Calculated properties

Sc3Au in Pnma, orthorhombic
functional: r2SCAN meta-GGA
total magnetic moment per atom: 0.0 μB per atom

α-Fe2O3 in R-3c
functional: HSE06+D3
average volume per atom: 10 Å^3/atom
measured: volume = 10.04 Å³/atom (diffraction)

Sr3V5O12 in Ia-3d, cubic
functional: r2SCAN+U
computed E_gap: 0.4 eV

PtSnSe4 in P2/m, monoclinic, no spin
functional: r2SCAN+rVV10
average volume per atom: 24 Å^3/atom

BC2N in R3m, rhombohedral
functional: r2SCAN meta-GGA
total magnetic moment per atom: 0.0 μB per atom

Sr2MnOS3 in P1, triclinic
functional: r2SCAN meta-GGA
energy relative to the most stable decomposition products: 53 meV/atom

BaSb2Te4 in I-42d, tetragonal
functional: HSEsol
total magnetic moment per atom: 0.0 μB per atom

W10O3N15 in Cm
functional: a learned potential, at 300 K with vibrations, on a structure that the potential relaxed and DFT didn't
mean atomic volume at T = 300 K from a machine-learned force field with lattice vibrations: 10.31 Å^3/atom

GaTiO3 in Cmcm, orthorhombic
functional: r2SCAN+U
total magnetic moment per atom: 0.0 μB per atom

GaV2O5 in C2/c
functional: r2SCAN+U
maximum local magnetic moment: 1.42 μ_B
saturation magnetisation μ_0M_s: 0.00 T
energy of the lowest non-ferromagnetic order relative to the ferromagnetic state: -7.8 meV per magnetic atom

VN in P63/mmc, hexagonal, no spin
functional: r2SCAN meta-GGA
average volume per atom: 9 Å^3/atom
measured: VN (Fm-3m): volume = 8.82 Å³/atom (293 K, diffraction)

FeIn2Se4 in I-4
functional: r2SCAN+rVV10
average volume per atom: 27 Å^3/atom

ZrAu2Al2 in F-43m, cubic
functional: r2SCAN meta-GGA
density: 10.11 g cm⁻³
energy relative to the most stable decomposition products: 136 meV/atom
E_coh: 4.41 eV atom⁻¹
electronic density of states at the Fermi level N(EF): 0.24 per eV per atom

(11-20) Rb3CaY3Te7 surface in R3m, rhombohedral
functional: r2SCAN+rVV10
E_surf: 0.6 J m-2

Co6RhPt in P4/mmm, tetragonal
functional: r2SCAN meta-GGA
maximum local magnetic moment: 2.14 μ_B
saturation magnetisation μ_0M_s: 1.60 T
spin polarization ratio at the Fermi energy (absolute value): 59 %
energy of the lowest non-ferromagnetic order relative to the ferromagnetic state: 185 meV per magnetic atom

(1 0 1) TaPtCu surface in Pnma, orthorhombic
functional: r2SCAN meta-GGA
workfunction: 4.3 eV